{"formula": "TiPdGe", "sg": "P-6m2", "case": "neutral Ge vacancy defect, 36-atom cell", "xc": "optPBE-vdW", "DOS within ~0.4 eV of EF [states/eV per atom]": 0.730}
{"formula": "Au2Cu3", "sg": "I4/mmm", "xc": "PBEsol", "volume per atom [Å³/atom]": 14}
{"formula": "BaVRuO6", "sg": "P312", "case": "(11-20) slab, 10.2 Å film", "xc": "r2SCAN+D3(BJ)-ATM", "remark": "not the ground state", "VBM depth below vacuum [eV]": 5.6}
{"formula": "BaNbNiAs2", "sg": "I-4m2", "case": "neutral Ni interstitial, 25-atom cell", "xc": "r2SCAN", "maximum host-atom displacement [angstrom]": 1.098}
{"formula": "Sr2Ag4ZnSn3", "sg": "P-4m2", "xc": "r2SCAN+SOC", "DOS within ~0.4 eV of EF [states/eV per atom]": 0.424}
{"formula": "Ti3SiC", "case": "(001) film, about 12 Å thick (on the ordered crystal's own axes)", "xc": "BEEF-vdW", "DOS within ~0.2 eV of EF [states/eV per atom]": 0.859}
{"formula": "Zr2Pt2S6TeSe", "sg": "Cm", "xc": "r2SCAN+D3(BJ)", "density ρ [g/cm³]": 6.057, "avg. NN distance rNN [angstrom]": 2.516, "cell parameter a [angstrom]": 23.63, "b lattice parameter [angstrom]": 3.677, "unit cell dimension c [angstrom]": 6.367, "angle between the a and c axes of the conventional cell [°]": 105.6}
{"formula": "palmierite-type Sr3V2O8", "case": "Ir-on-Sr substitution (10-fold site), 1 in 6", "xc": "r2SCAN+D3(BJ)", "net spin magnetic moment per cell [Bohr magnetons]": 3}
{"formula": "BaSi2", "case": "(010) film, about 8 Å thick", "xc": "PBEsol", "electron work function [eV]": 3.5}
{"formula": "HfZrTiN3", "sg": "P-6m2", "case": "Sn substituting for Hf (site 1 of 2), 1 in 8", "xc": "BEEF-vdW", "DOS within ~0.4 eV of EF [states/eV per atom]": 0.333}
{"formula": "kotulskite (PdTe)", "sg": "P63/mmc", "case": "Bi substituting for Pd, 6.25% Bi", "xc": "SCAN", "DOS within ~0.4 eV of EF [states/eV per atom]": 0.511}
{"formula": "Zr2Pt2GaAl", "sg": "P-6m2", "case": "Si-on-Ga substitution, 1 in 6", "xc": "r2SCAN+rVV10+SOC", "DOS within ~0.4 eV of EF [states/eV per atom]": 0.603}
{"formula": "NbNi4", "sg": "Imma", "case": "(001) slab, 12.2 Å film", "xc": "HSE12", "remark": "doubtful: it includes the strain energy of another functional's geometry", "specific surface energy [J m⁻²]": 2.3}
{"formula": "Y6CoNiTe2", "sg": "Pm", "xc": "MACE-MPA-0 (machine-learned potential)", "enthalpy of formation [eV per atom]": -0.7}
{"formula": "TaO2", "sg": "P21/c", "xc": "HSE06", "computed band gap Eg [eV]": 0.9, "experimental value": "TaO2 (P42/mnm): band gap 0.3 eV (film, spectroscopic ellipsometry)"}
{"formula": "BaAu2Ga2", "sg": "P4/nmm", "case": "neutral Ba vacancy, 40-atom cell, from the pure elements", "xc": "r2SCAN", "defect formation enthalpy ΔHf [eV]": 3.4}